C15 LuFe2 (space group Fd-3m), spins ferromagnetic; LDA (VWN); theoretical bandgap energy: 0.00 eV
PtNiSi₂ (space group #26), uniaxial strain ε = +1.2% along [010]; vdW-DF-cx; theoretical bandgap energy: 0.00 eV
tin(IV) oxide (space group #194); HSE06@PBE; theoretical bandgap energy: 3.50 eV; vs observed: SnO2 (rutile, P42/mnm): band gap = 3.7 eV
HgPdO₂ (space group #53), using the CdPdO₂ cell parameters; PBEsol (remark: doubtful: the gap is so narrow that the bands may be crossed or inverted); theoretical bandgap energy: 0.08 eV
zinc-blende ZnS (space group #216); revPBE+D3(BJ); theoretical bandgap energy: 2.32 eV; vs observed: band gap = 3.8 eV (zincblende, direct)
Al₄TeSe₂S (space group #156); PBE0@PBE; theoretical bandgap energy: 1.88 eV
CdBe₄Se₅ (space group #119); HSE06; theoretical bandgap energy: 3.25 eV
HfNb₅N₆ (space group #187), uniaxial strain ε = -1.2% along [11-20]; PBEsol; theoretical bandgap energy: 0.00 eV
Pb₂SnNbO₆ (space group #123); PBE; theoretical bandgap energy: 0.00 eV
ScAlO3 (space group R32), -1.5% biaxial strain in the (10-10) plane; HSE06 (remark: doubtful: the step to a band edge, which was taken from another method's bands, may not hold here); theoretical bandgap energy: 6.24 eV
Al₄PAs₂Sb (space group #25), using the Ga₄PAs₂Sb cell parameters; HSE06; theoretical bandgap energy: 1.31 eV
In₂GaP₃ (space group #44); PBE; theoretical bandgap energy: 0.90 eV
Hf₃Zr₅N₈ (space group #187), P-6m2 atomic arrangement with 38% mixed pairs; LDA; theoretical bandgap energy: 0.00 eV
SnSe₂O₆ (space group #205); AM05; theoretical bandgap energy: 2.78 eV
zirconium nickel stannide half-Heusler; WC; theoretical bandgap energy: 0.52 eV; vs observed: band gap = 0.45 eV (half-Heusler, single crystal, optical reflectivity with Kramers-Kronig analysis)
Nb₆AlSb (space group #200), uniaxial strain ε = +0.5% along [111]; SCAN; theoretical bandgap energy: 0.00 eV